First-principles data

| compound | symmetry | system | functional | remark | result | measured |
|---|---|---|---|---|---|---|
| Ba$_{2}$ZrPdO$_{6}$ | Fm-3m | - | DFT-r2SCAN | doubtful | hole effective mass (harmonic mean over directions) 2.603 m_0 | - |
| VPd$_{2}$Zn | Cmmm | - | DFT-HSE06 | - | V/N 13.9 Å³ per atom | - |
| Ti$_{2}$Si$_{3}$ | Fdd2 | - | TM | doubtful: it includes the strain energy of another functional's geometry | heat of formation -0.68 eV per atom | - |
| SrNbNO$_{2}$ | Ima2 | - | evGW@r2SCAN | - | theoretical minimum vertical band gap 3.353 eV | SrNbNO2 (perovskite, I4/mcm): band gap 1.8 eV (powder, UV-vis diffuse reflectance spectroscopy) |
| HfTiN$_{2}$S | I4mm | - | AM05 | - | C$_{13}$ 100.9 GPa; C$_{33}$ 232.7 GPa; C$_{44}$ 1.07 GPa; ν$_{VRH}$ 0.424 | - |
| RuWO$_{5}$ | I4mm | - | DFT-HSE06 | doubtful | V/N 16.8 Å³ per atom | - |
| Ti$_{3}$Au | P4/mmm | - | DFT-r2SCAN | - | V/N 17.0 Å³ per atom | Ti3Au (Pm-3m): volume 17.83 Å³/atom (diffraction) |
| AgGa$_{3}$As$_{2}$Se$_{2}$ | P-4m2 | -1.2% biaxial strain in the (110) plane | DFT (LDA) | - | strain energy per atom 1.783 meV per atom; average in-plane normal stress (+ tensile, − compressive) -1.070 GPa | - |
| WPt$_{2}$Ni | Pmmm | - | SOGGA | - | heat of formation -0.25 eV per atom | - |
| Nb$_{4}$AuSiC$_{2}$ | P-6m2 | - | optB88-vdW | doubtful: it includes the strain energy of another functional's geometry | heat of formation -0.50 eV per atom | - |
| GeSi$_{3}$ | P2/m | -1.5% biaxial strain in the (010) plane | r2SCAN+rVV10 | - | strain energy per atom 6.371 meV per atom; average in-plane normal stress (+ tensile, − compressive) -3.336 GPa | - |
| B$_{4}$PAs$_{2}$Sb | R3m | - | DFT-HSE06 | - | lowest q = 0 optical phonon frequency ν$_{opt}$ (minus sign if imaginary) 95.71 cm⁻¹ | - |
| C40 CrSi$_{2}$ | - | +1.5% uniaxial strain along [11-20] | DFT-HSE06 | - | avg. transverse strain ε$_{T}$ -0.233 % | - |
| PGaSO$_{6}$ | P312 | - | DFT-r2SCAN | - | V/N 9.5 Å³ per atom | - |
| Ga2AlN3 | Cmc21 | - | revTPSS | doubtful: it includes the strain energy of another functional's geometry | heat of formation -0.81 eV per atom | - |
| Ni$_{5}$GeSn | P4/mmm | - | TM | - | D(E) averaged from about 0.2 eV below to about 0.2 eV above E$_{F}$ 0.530 states/eV per atom | - |
| CaF2-type PtGa$_{2}$ | - | +1% uniaxial strain along [001] | DFT-PBEsol | - | ρλ figure of merit for basal-plane transport 8.195 10⁻¹⁶ Ω m²; bulk resistivity × MFP, c direction 7.764 10⁻¹⁶ Ω m²; strain energy per atom 0.220 meV per atom; σ$_{uniaxial}$ (tensile > 0) 0.400 GPa | - |
| In4BAs4Sb | R3m | at 3 GPa | DFT-HSE06 | - | V/N 25.6 Å³ per atom | - |
| Mg4S2SeTe | P4mm | - | DFT-HSE06 | - | theoretical minimum vertical band gap 2.569 eV; hole effective mass (harmonic mean over directions) 0.427 m_0 | - |
| Mg2SnSiP4 | I-4 | - | AK13 | - | mean electronic dielectric constant ε$_{∞}$ 6.636; n$_{∞}$ (orientational average) 2.576 | - |
| CdIn$_{2}$S$_{4}$ | I-42m | +4.5% shear strain between [001] and [100] | DFT-PBEsol | - | theoretical minimum vertical band gap 1.211 eV | unstrained CdIn2S4 (Fd-3m): smallest direct gap 2.47 eV (300 K, photovoltaic effect) |
| ZrSi$_{2}$C$_{3}$ | Imm2 | +1.5% uniaxial strain along [010] | DFT-HSE06 | - | theoretical energy band gap 1.06 eV | - |
| HfTi2Mo | Immm | - | DFT-r2SCAN | - | V/N 17.9 Å³ per atom | - |
| IBr$_{3}$ | P-1 | - | HSE06+D3 | without LO-TO splitting | ω$_{max}$(Γ) 239 cm⁻¹ | - |
| TaNb$_{3}$Au$_{2}$ | Amm2 | on the lattice of TaMo3Au2 | DFT-PBEsol | - | lowest q = 0 optical phonon frequency ν$_{opt}$ (minus sign if imaginary) 53.24 cm⁻¹ | - |
| InAsO$_{4}$ | I4$_{1}$/amd | - | DFT-HSE06 | - | V/N 12.1 Å³ per atom | - |
| KBa2SbO | P4/mmm | - | DFT-PBEsol | - | lowest q = 0 optical phonon frequency ν$_{opt}$ (minus sign if imaginary) 33.64 cm⁻¹ | - |
| Al4NSb3 | I-42m | +3% uniaxial strain along [110] | DFT-r2SCAN | - | lowest q = 0 optical phonon frequency ν$_{opt}$ (minus sign if imaginary) 91.17 cm⁻¹ | - |
| ScGaAl2N4 | Pm | -1% biaxial strain in the (100) plane | DFT-HSE06 | - | theoretical energy band gap 4.46 eV | - |
| anticotunnite Li$_{2}$S | - | - | PBEsol+D3(BJ) | doubtful: it includes the strain energy of another functional's geometry | heat of formation -1.48 eV per atom | Li2S (Fm-3m): formation enthalpy -441.4 kJ/mol (298 K) |
| SiO$_{2}$ | P-3m1 | - | DFT (LDA) | - | lowest q = 0 optical phonon frequency ν$_{opt}$ (minus sign if imaginary) 565.8 cm⁻¹ | - |
| HfZn | P4/mmm | - | DFT-HSE06 | - | theoretical energy band gap 0.00 eV | - |